First-principles data

Ag24OS7Br8 (space group P-1) was studied in r2SCANh, where its theoretical Eg (direct) equals 1.09 eV, its theoretical Eg (with SOC) equals 1.04 eV, its ρ equals 6.55 g/cm³ and its E_hull (compound itself excluded from the hull) equals 64 meV per atom.
BiVO4 (space group P-4) was studied in HSE06, where its theoretical Eg (direct) equals 3.30 eV.
SrVTeO6 (space group P312) was studied in HSE06, where its theoretical Eg (direct) equals 3.06 eV.
Within HSE06, Mg3Cd4S7 (space group P63) is found to have a theoretical Eg (direct) of 3.13 eV and a theoretical Eg (with SOC) of 3.10 eV.
Within HSE06, LiGe4Se (space group P-3m1) is found to have a theoretical Eg (direct) of 0.44 eV.
NaAlSe2 (space group C2/c) was studied in HSE06, where its theoretical Eg (direct) equals 3.42 eV and its theoretical Eg (with SOC) equals 3.41 eV.
Within HSE06, GaAlS3 (space group P31c) is found to have a theoretical Eg (direct) of 3.26 eV.
In the lab, AgGaS2 (Pna21) shows a band gap of 2.81 eV (nanostructure, UV-vis absorption edge). Within HSE06, AgGaS2 (space group Pna21) is found to have a theoretical Eg (direct) of 2.42 eV.
Within r²SCAN, CaTi2Ta4N10 (space group Amm2) is found to have a theoretical Eg (direct) of 1.54 eV.
Within PBEsol, Ca12Si3O16(OH)4 (space group P-421c) is found to have a theoretical Eg (direct) of 4.12 eV.
AgCuAl2Te4 (space group I-4) was studied in HSE06, where its theoretical Eg (direct) equals 2.07 eV.
Ti6Sn4W3MoO32 (space group P1) was studied in HSE06, where its theoretical Eg (direct) equals 3.05 eV and its theoretical Eg (with SOC) equals 3.06 eV.
Within HSE06+D3, PbIBr (space group Pca21) is found to have a theoretical Eg (direct) of 3.25 eV and a ρ of 6.66 g/cm³.
In experiments on Ca2ZnN2 (I4/mmm), the smallest direct gap is 1.9 eV (crystalline Ca2ZnN2, powder). Ca2ZnN2 (space group I4/mmm) was studied in r2SCAN+rVV10, where its theoretical Eg (direct) equals 1.34 eV.
As measured, CdSb2O6 (P-31m) has a band gap of 3.48 eV (powder, diffuse reflectance). CdSb2O6 (space group P42/mnm) was studied in HSE06, where its theoretical Eg (direct) equals 2.12 eV and its theoretical Eg (with SOC) equals 1.93 eV.
Experimentally, NbSbO4 (Pna21) has a band gap of 3.1 eV (powder, diffuse reflectance). Experimentally, NbSbO4 (Pna21) has a band gap of 3.1 eV (powder). Within HSE06, NbSbO4 (space group Cc) is found to have a theoretical Eg (direct) of 3.73 eV and a theoretical Eg (with SOC) of 3.65 eV.
Measurements on BeSiN2 (wurtzite, P63mc) find a density of 3.24 g/cm³ (X-ray density). Within HSE06, BeSiN2 (space group Pca21) is found to have a theoretical Eg (direct) of 5.76 eV, a ρ of 3.27 g/cm³ and an E_hull (compound itself excluded from the hull) of -139 meV per atom.
Cu3PO4 (space group P-3m1) was studied in HSE06, where its theoretical Eg (direct) equals 2.46 eV.
GaGeSe (space group R-3m) was studied in HSE06, where its theoretical Eg (direct) equals 1.03 eV and its theoretical Eg (with SOC) equals 0.98 eV.
In4AlAs5 (space group R3m) was studied in HSE06, where its theoretical Eg (direct) equals 0.75 eV and its theoretical Eg (with SOC) equals 0.62 eV.
Mg18Ti6O23 (space group Pmmm) was studied in HSE06, where its theoretical Eg (direct) equals 1.26 eV.
Within HSE06, Mg3Ga10Ge3P16 (space group P-43n) is found to have a theoretical Eg (direct) of 2.38 eV and a theoretical Eg (with SOC) of 2.27 eV.
Si3O3(PO4)2 (space group P1) was studied in HSE06, where its theoretical Eg (direct) equals 7.25 eV.
Within HSE06, ordered CsSr0.5Ca0.5Br3 (space group P21/c) is found to have a theoretical Eg (direct) of 5.76 eV.
Rb3Mg3H2Br7 (space group Cmcm) was studied in HSE06, where its theoretical Eg (direct) equals 5.24 eV and its theoretical Eg (with SOC) equals 5.18 eV.
Ni5OF8 (space group P-1) was studied in r2SCANh, where its theoretical Eg (direct) equals 3.69 eV, its ρ equals 4.98 g/cm³ and its E_hull (compound itself excluded from the hull) equals 61 meV per atom.
TiTaVO7 (space group P213) was studied in HSE06, where its theoretical Eg (direct) equals 4.17 eV.
Rb4Ag2H3I4F5 (space group P1) was studied in HSE06, where its theoretical Eg (direct) equals 3.79 eV and its theoretical Eg (with SOC) equals 3.52 eV.
Within HSE06, KBaSnTaO6 (space group F-43m) is found to have a theoretical Eg (direct) of 5.31 eV, a theoretical Eg (with SOC) of 5.25 eV, a ρ of 7.11 g/cm³ and an E_hull (compound itself excluded from the hull) of -5 meV per atom.
Within HSE06, La3SbS6 (space group P63) is found to have a theoretical Eg (direct) of 2.77 eV and a theoretical Eg (with SOC) of 2.60 eV.
Cs3Ca2F7 (space group P4/mmm) was studied in HSE06, where its theoretical Eg (direct) equals 8.49 eV.
Within HSE06, OsGe (space group P213) is found to have a theoretical Eg (direct) of 0.99 eV and a theoretical Eg (with SOC) of 0.54 eV.